According to PBE0, MoO3 [Cmcm] has a computed band gap of 1.79 eV. Experimentally, MoO3 (orthorhombic alpha-MoO3, Pnma) has a band gap of 3.2 eV.

At the PET-OMAD-S (machine-learned potential) level, rhombohedral Al4C3 [R-3m] (-2% uniaxial strain along [0001]) shows an energy relative to the unstrained cell of 5.108 meV/atom and a uniaxial stress, positive in tension of -7.140 GPa.

According to GFN1-xTB (tight binding), AgCdC12 [P6/mmm] has a density of states within about 0.4 eV of the Fermi level of 0.172 states/eV per atom.

According to GGA-PBEsol, MnNbSi2 [P21] (ε_[010] = +1.6%, uniaxial) has a density of states within about 0.2 eV of the Fermi level of 0.689 states/eV per atom, a spin polarisation near the Fermi level of 1.25 %, a largest spin moment on one atom of 1.079 μB, an energy relative to the unstrained cell of 3.045 meV/atom and a uniaxial stress, positive in tension of 4.360 GPa.